SevenNet-l3i5+D3(BJ) (machine-learned potential) gives LuFClI (R3m) (in the unit cell of LaFClI) (remark: without LO-TO splitting) a top zone-centre optical mode of 255 1/cm.
DFT-HSE06 predicts that AlTi (Pm-3m) (in the unit cell of FeAl) (remark: without LO-TO splitting) has a top zone-centre optical mode of 501 1/cm.
DFT-PBEsol predicts that ZnInScSe3 (Cmcm) ((010) in-plane biaxial strain of +2%, no out-of-plane cell relaxation) (remark: without LO-TO splitting) has a top zone-centre optical mode of 251 1/cm.
PET-OMAD-S (machine-learned potential) gives PtIr2Ti3 (P4/mmm) (-2.4% isotropic strain within the (001) plane) (remark: without LO-TO splitting) a top zone-centre optical mode of 286 1/cm.
SevenNet-l3i5 (machine-learned potential) predicts that AlAgCo2 (P3m1) (+2% strain along the [1-100] axis, no transverse cell relaxation) (remark: without LO-TO splitting) has a top zone-centre optical mode of 296 1/cm.
DFT-PBEsol predicts that Ta2AlCo5 (C222) (remark: without LO-TO splitting) has a top zone-centre optical mode of 388 1/cm.
MACE-MPA-0 (machine-learned potential) predicts that In3SbSe2 (I4/mmm) (under uniaxial strain of +0.8% in the [110] direction) (remark: without LO-TO splitting) has a top zone-centre optical mode of 128 1/cm.
DFT-HSE06 predicts that PdHfSrAs2 (I-4m2) (remark: without LO-TO splitting) has a top zone-centre optical mode of 214 1/cm.
MACE-MPA-0+D3(BJ) (machine-learned potential) predicts that chalcopyrite AlCuTe2 (remark: without LO-TO splitting) has a top zone-centre optical mode of 310 1/cm.
DFT-r2SCAN predicts that Al2CuSe3I (Cm) (remark: without LO-TO splitting) has a top zone-centre optical mode of 386 1/cm.
PET-OMat-S (machine-learned potential) predicts that AlCo2Cr (Fm-3m) (remark: without LO-TO splitting) has a top zone-centre optical mode of 346 1/cm.
PET-OMAD-S (machine-learned potential) predicts that AgTi2Zr (P4/mmm) (remark: without LO-TO splitting) has a top zone-centre optical mode of 230 1/cm.
DFT-r2SCAN gives ordered SnCdS0.5Se1.5 (R3m) (in the unit cell of Sn2Ge2SSe3) (remark: without LO-TO splitting) a top zone-centre optical mode of 204 1/cm.
SevenNet-l3i5 (machine-learned potential) predicts that In3CuN2S2 (P-4m2) (remark: without LO-TO splitting) has a top zone-centre optical mode of 495 1/cm.
PET-MAD-S 1.6 (machine-learned potential) gives Al3Ga3P2Sb4 (P3m1) (remark: without LO-TO splitting) a top zone-centre optical mode of 414 1/cm.
DFT-PBEsol predicts that Ag2CsBr3 (Immm) (in the unit cell of CsAg2Cl3) (remark: without LO-TO splitting) has a top zone-centre optical mode of 199 1/cm.
DFT-r2SCAN predicts that CdS (P3121) (remark: without LO-TO splitting) has a top zone-centre optical mode of 298 1/cm. As measured, CdS (F-43m) has a highest zone-centre phonon of 246 cm⁻¹ (film, 4.1 nm, 100 K, in situ resonant Raman).
SevenNet-l3i5 (machine-learned potential) gives Lu2CN2O2 (P63/mmc) (remark: without LO-TO splitting) a top zone-centre optical mode of 2359 1/cm.
DFT-PBEsol gives BeLiVO4 (I-4) (+2.25% biaxial strain in the (100) plane) (remark: without LO-TO splitting) a top zone-centre optical mode of 871 1/cm.
DFT-PBEsol predicts that Ga4AlN2Sb3 (R3m) (remark: without LO-TO splitting) has a top zone-centre optical mode of 699 1/cm.
DFT-PBEsol gives SnRh2Ba (R-3m) (remark: without LO-TO splitting) a top zone-centre optical mode of 217 1/cm.
MACE-MPA-0 (machine-learned potential) predicts that Zn2MgBa (Amm2) (remark: without LO-TO splitting) has a top zone-centre optical mode of 176 1/cm.
DFT-HSE06 predicts that Pd2CuGa (P4/mmm) (remark: without LO-TO splitting) has a top zone-centre optical mode of 221 1/cm.
DFT-PBEsol predicts that CdAg2SiTe4 (I-42m) (remark: without LO-TO splitting) has a top zone-centre optical mode of 343 1/cm.